First-principles data

SiGe (C2), As substituting for Ge (site 2 of 3), 1 in 15
functional: LDA
theoretical widest DOS gap near the Fermi level EF: 0.396 eV
theoretical ε(lowest unoccupied) − ε(highest occupied): 0.000 eV
measured: Si0.5Ge0.5 (alloy, amorphous): optical gap = 1.43 eV (film, hydrogenated a-Si,Ge:H, about 50 at.% Ge, magnetron sputtered, Tauc plot)

CaSc2Zn9 (C2/m)
functional: MACE-MPA-0 (machine-learned potential)
remark: without LO-TO splitting
top zone-centre optical mode: 193 cm-1

CdZnS2 (Pmn21), (110) surface, 10.2 Å film
functional: r2SCAN
ionisation energy: 6.18 eV

SrAg₅ (F4̄3m, no. 216), Zr_Sr, on 1 of 4 sublattice sites
functional: r2SCAN
unit-cell edge length a: 7.877 Å
average distance from the dopant site to its 16 nearest neighbors: 3.176 Å
volume change per atom: -2.549 %

NaSe (P6₃/mmc, no. 194)
functional: r2SCAN
unit-cell edge length a: 4.657 Å
lattice constant c: 10.76 Å
measured: a = 4.685, c = 10.53 Å (X-ray rotation and powder photographs)

PtNiF₂ (R3̄m, no. 166), (112̄0)-oriented surface, 7.0 Å slab
functional: r2SCAN
remark: doubtful
average DOS within approximately ±0.2 eV of the Fermi level: 0.403 states/eV per atom
spin polarization near the Fermi level: -88.40 %

BaAuGe2 (Cmcm), (001) surface, 8.9 Å film
functional: r2SCAN
remark: doubtful
average DOS within approximately ±0.2 eV of the Fermi level: 0.493 states/eV per atom

PdCu3, (100) film, about 7 Å thick
functional: LDA
average DOS within approximately ±0.2 eV of the Fermi level: 0.359 states/eV per atom